Simulation summary

With PBEsol, we obtain for GaAl2N3 [P3m1, No. 156] a cell length a of 3.125 Å, a lattice constant c of 7.654 Å, a crystallographic density D_x of 4.250 g/cm^3 and an average nearest-neighbour interatomic distance of 1.901 Å. In experiments on AlN (wurtzite, P63mc) at ambient pressure, the band gap is 6.2 eV (300 K, direct). Calculations on wurtzite aluminium nitride (pressure: 10 GPa) with r²SCAN yield a calculated lowest direct bandgap of 5.061 eV. In experiments on KH (Fm-3m), a = 5.704 Å (293 K, synchrotron powder XRD) and the density is 1470 kg/m³ (298 K). Calculations on potassium hydride [Fm-3m, No. 225] with PBEsol yield a cell length a of 5.574 Å, a crystallographic density D_x of 1.538 g/cm^3, an average nearest-neighbour interatomic distance of 2.787 Å and an average distance from H to its 6 nearest neighbors of 2.787 Å. With PBEsol, we obtain for Ga2InN3 [P3m1, No. 156] a V/N of 12.7 Å^3/atom. When ZnSe (F-43m) at ambient pressure is measured, the electron mass is 0.16 m_e (298 K, density-of-states). With mBJ, we obtain for zinc-blende ZnSe [F-43m] (at 2 GPa) an electron effective mass of 0.19 m_0. Experiment gives Hf (hexagonal, P63/mmc) at ambient pressure a bulk modulus of 110 GPa. Calculations on hcp hafnium metal [P6_3/mmc, No. 194] (pressure: 4.5 GPa) with PET-OMAD-S (machine-learned potential) yield an incompressibility of 111 GPa. With LDA, we obtain for MgZnSSe [P3m1, No. 156] a calculated lowest direct bandgap of 1.512 eV. As measured, YAu (Pm-3m) has a volume of 22.54 Å³/atom (diffraction). With PET-OMAD-S (machine-learned potential), we obtain for B2 YAu [Pm-3m] a V/N of 22.3 Å^3/atom. Calculations on magnesium germanium nitride [R-3m, No. 166] with PBEsol yield a lowest zone-center optical phonon frequency (negative if imaginary) of 213.6 cm⁻¹, a mean κ_lat (T = 300 K) of 18.44 W/(m K), a 300 K lattice thermal conductivity (LTC) transverse to the c axis of 20.26 W/(m K), a lattice thermal conductivity parallel to c (300 K) of 14.81 W/(m K) and a directionally averaged lattice thermal conductivity at room temperature without isotope scattering of 19.41 W/(m K). Calculations on LiIn [Pm-3m, No. 221] with PBEsol yield an electronic MFP λ_e (T = 300 K) of 9.282 nm. When MgPd (Pm-3m) is measured, the volume is 15.19 Å³/atom (diffraction). With MACE-MPA-0 (machine-learned potential), we obtain for CsCl-type MgPd [Pm-3m] a V/N of 16.1 Å^3/atom. With LDA, we obtain for BeSnS2 [P3m1, No. 156] a formation enthalpy of -0.66 eV/atom.